| crystal | space group | system | functional | remark | result | expt. |
|---|---|---|---|---|---|---|
| Cd2SiTe4 | I-42m, tetragonal | - | AM05 | - | computed minimum vertical band gap 1.591 eV | - |
| cotunnite (PbCl2) | Pnma | +1.5% shear strain between [010] and [100] | HSE06 | - | computed energy gap 4.9 eV | PbCl2 (Pnma): band gap = 4.86 eV (probably a direct gap, at an unstated temperature, from optical spectra, on microcrystals embedded in NaCl) |
| La2Zr2O7 | Fd-3m | +1% biaxial strain in the (001) plane | PBEsol | - | effective mass of electrons 0.97 m_e | - |
| Ba2TiSnO6 | P4/mmm, tetragonal | - | SevenNet-l3i5 (machine-learned potential) | - | average volume per atom 14 Å^3/atom | - |
| Ti3NiTe6 | R-3, rhombohedral | - | PBEsol+DMFT | - | largest screened d-shell local moment in the paramagnetic phase 0.226 μ_B; maximum equal-time d-shell moment 1.609 μ_B; quasiparticle mass enhancement 1.342 | - |
| FeRhCo2 | P4/mmm, tetragonal | - | TPSS | - | electronic density of states near the Fermi level (within about 0.2 eV) 1.093 states/eV per atom; mean Fermi speed 3.254 10⁵ m/s; DOS spin polarization near EF -41.32 %; highest spin moment of any atom 2.772 μ_B | - |
| Ba3ZnP2O | P4/mmm, tetragonal | - | r2SCAN | - | effective mass of electrons 0.49 m_e | - |
| Au4Ag4Sn | I4/mmm | - | HSE06 | - | average volume per atom 18 Å^3/atom | - |
| Nb3Si5C8 | P3m1, trigonal | at 6 GPa | LAK | - | electronic density of states near the Fermi level (within about 0.4 eV) 0.314 states/eV per atom | - |
| Cu4CdHgCl8 | Amm2, orthorhombic | on the lattice of Cu4CdHgBr8 | r2SCAN+D3(BJ) | - | mh* (harmonic average over directions) 1.543 m_e | - |
| C4H12Br4FeP | F-43m, cubic | at 0.5 GPa | r2SCAN+D3(BJ) | - | mh* (harmonic average over directions) 1.070 m_e; highest spin moment of any atom 3.851 μ_B | - |
| NiPt5 | P4/mmm | - | PBEsol | doubtful | magnetocrystalline anisotropy energy (positive for an easy axis) -0.009 meV/atom; MAE density (easy axis if positive) -0.107 MJ/m³ | - |
| Pt7Pd | Fm-3m, cubic | - | TM | - | electronic density of states near the Fermi level (within about 0.2 eV) 1.834 states/eV per atom | - |
| Ag2PdHg2Cl8 | C2/m, monoclinic | - | rMS-RPBEl | - | computed minimum vertical band gap 1.413 eV | - |
| LiAgCrO4 | I-4, tetragonal | +3.6% uniaxial strain along [001], other dimensions held | HSE06 | - | computed minimum vertical band gap 3.416 eV; median optical transition energy E_med 7.632 eV; strain energy Es 2.992 meV/atom; axial stress under uniaxial loading (tensile positive) 2.033 GPa | - |
| ScCu2Zn | P4/mmm, tetragonal | - | PBEsol | - | electronic density of states near the Fermi level (within about 0.2 eV) 0.517 states/eV per atom; mean Fermi speed 5.313 10⁵ m/s; VRH shear modulus G 41.22 GPa; Young's modulus E in the Hill approximation 110.1 GPa; C11 131.0 GPa; C12 99.09 GPa | - |
| Ca2LiGa3Al4 | P-4m2 | on the lattice of Ca2CuGa3Al4 | vdW-DF3-opt1 | - | computed energy gap 0.0 eV | - |
| Fe5Pt6Co | Cmmm | - | r2SCAN | - | computed energy gap 0.0 eV | - |
| Nb2CoZn | P4/mmm | - | PET-OMat-S (machine-learned potential) | - | VRH shear modulus G 40.90 GPa; Young's modulus E in the Hill approximation 112.0 GPa; C11 209.0 GPa; C12 98.43 GPa; C13 124.8 GPa; C33 173.9 GPa | - |
| Ni2GeSe4 | Fd-3m, cubic | - | LDA | - | lowest zone-center optical phonon frequency (negative if imaginary) 73.96 1/cm | - |
| InAl2As2Sb | Cm, monoclinic | - | PBEsol | - | average volume per atom 26 Å^3/atom | - |
| Ni3Fe2Co3 | Pm, monoclinic | - | MEAM (force field) | - | K0 221 GPa | - |
| Cs2CuRhF6 | Fm-3m | - | r2SCAN | - | average volume per atom 16 Å^3/atom | - |
| Ga5NPAs3 | Cm, monoclinic | at 2 GPa | r2SCAN | - | average volume per atom 19 Å^3/atom | - |